DFT results

Crystal & Symmetry & Case & Functional & Result & experiment \\
\hline
NbZrO4 & P-4m2 & -2.4% biaxial strain in the (001) plane & PBEsol & perpendicular strain ε_⊥ along the (001) normal 1.393 % & - \\
Li3Al2Bi2 & C2/m & -2.4% biaxial strain in the (100) plane & PBEsol & N(E) within ~0.2 eV of E_F 0.225 states/eV per atom; avg. in-plane stress (+ = tension) -1.337 GPa & - \\
TlGaTe2 & I4/mcm & ε_[001] = -4.5%, uniaxial & PBEsol & average transverse strain 1.459 % & - \\
In5P3As2 & R3m & - & HSEsol & computed E_g (direct) 0.554 eV & In5P3As2 (alloy, F-43m): band gap = 0.93 eV (film, 4 K, photoluminescence) \\